DFT results

double perovskite Ba2MgMoO6
functional: r2SCAN+U
V/N: 13.3 Å^3/atom

trigonal Na4O12Ti5
functional: DFT (r2SCAN)
V/N: 11.1 Å^3/atom
experiment: Na4O12Ti5 (P3): volume = 11.15 Å³/atom (295 K, diffraction)

F6I3Ta (space group P1)
functional: r2SCAN+rVV10
V/N: 24.0 Å^3/atom

Mo3P5 (space group P-6m2)
functional: DFT (r2SCAN)
V/N: 15.9 Å^3/atom

BrCaCl2In (space group Cmcm)
functional: r2SCAN+rVV10
V/N: 28.8 Å^3/atom

β-mercury(II) iodate
functional: r2SCAN+rVV10
V/N: 15.7 Å^3/atom
experiment: volume = 15.78 Å³/atom (diffraction)

Au3CsS2 (space group P-3m1)
functional: DFT (r2SCAN)
V/N: 30.0 Å^3/atom
experiment: volume = 28.11 Å³/atom (diffraction)

Ba2ClF4K (space group P4/mmm)
functional: DFT (r2SCAN)
V/N: 23.3 Å^3/atom

ClIn2NO (space group R-3m)
functional: r2SCAN+rVV10
V/N: 16.7 Å^3/atom

B2F7Rb (space group P1)
functional: r2SCAN+rVV10
V/N: 14.6 Å^3/atom

KIO3 (space group Pc)
functional: r2SCAN+rVV10
V/N: 17.1 Å^3/atom
experiment: KIO3 (P1): volume = 17.76 Å³/atom (diffraction)

Be2CaSi2 (space group I4/mmm)
functional: r2SCAN+rVV10
V/N: 15.0 Å^3/atom

Ba3Ho4O9 (space group R32)
functional: DFT (r2SCAN)
V/N: 16.8 Å^3/atom
experiment: Ba3Ho4O9 (R3): volume = 16.86 Å³/atom (diffraction)

BeCaGe (space group P4/nmm)
functional: r2SCAN+rVV10
V/N: 18.4 Å^3/atom

Mg2SiTe4 (space group I-4)
functional: r2SCAN+rVV10
V/N: 32.2 Å^3/atom

CsSn2Te4Tl (space group I222)
functional: r2SCAN+rVV10
V/N: 36.9 Å^3/atom

In13N3 (space group P3m1)
functional: r2SCAN+rVV10
V/N: 22.3 Å^3/atom

Ga8Mo3Pa3 (space group Immm)
functional: DFT (r2SCAN)
V/N: 18.3 Å^3/atom

ilmenite cadmium metastannate
functional: r2SCAN+rVV10
V/N: 12.9 Å^3/atom

Li3B5O9 (space group P21)
functional: DFT (r2SCAN)
V/N: 7.2 Å^3/atom

BaLa2O5Pd (space group P4/mbm)
functional: DFT (r2SCAN)
V/N: 15.7 Å^3/atom

GeO6TeZn (space group P312)
functional: hybrid DFT (HSE06)
V/N: 10.8 Å^3/atom

CsO8P2Ta (space group P-3)
functional: r2SCAN+rVV10
V/N: 16.1 Å^3/atom

Ge2PtSr2Zn (space group Pmmn)
functional: r2SCAN+rVV10
V/N: 24.1 Å^3/atom

SiC (space group Amm2)
functional: r2SCAN+rVV10
V/N: 14.2 Å^3/atom
experiment: SiC (R3m): volume = 10.33 Å³/atom (diffraction)

KLuO2 (space group R-3m)
functional: hybrid DFT (HSE06)
V/N: 15.4 Å^3/atom

LiBaUN3 (space group Cmcm)
functional: r2SCAN+rVV10
V/N: 14.9 Å^3/atom

ordered K2Se0.5S0.5 (space group I4_1/amd)
functional: DFT (r2SCAN)
V/N: 35.8 Å^3/atom

GaLiN (space group P-3m1)
functional: hybrid DFT (HSE06)
V/N: 10.6 Å^3/atom

CuGa2Ge2P5 (space group C2)
functional: DFT (r2SCAN)
V/N: 19.6 Å^3/atom

BaS2 (space group I4/mcm)
functional: r2SCAN+D3
V/N: 27.3 Å^3/atom
experiment: BaS2 (C2/c): volume = 29.04 Å³/atom (diffraction)

AcSbTe2 (space group Amm2)
functional: rev-vdW-DF2
V/N: 34.2 Å^3/atom